Simulation summary

* BAs (space group P-6m2): HSE06@PBE calculated smallest direct gap 1.080 eV; vs observed: BAs (F-43m): smallest direct gap 4.12 eV (298 K, ellipsometry)
* Sb2SeTe2 (space group #160): DFT-HSE06 calculated smallest direct gap 0.303 eV; vs observed: Sb2SeTe2 (alloy, R-3m): band gap 0.42 eV (98 K, FTIR)